* Mg2SiO4 (P-3m1): MACE-MPA-0 (machine-learned potential) mean atomic volume 10.8 A^3/atom [experimental value: Mg2SiO4 (Pnma): volume 10.34 Å³/atom (296 K, diffraction)]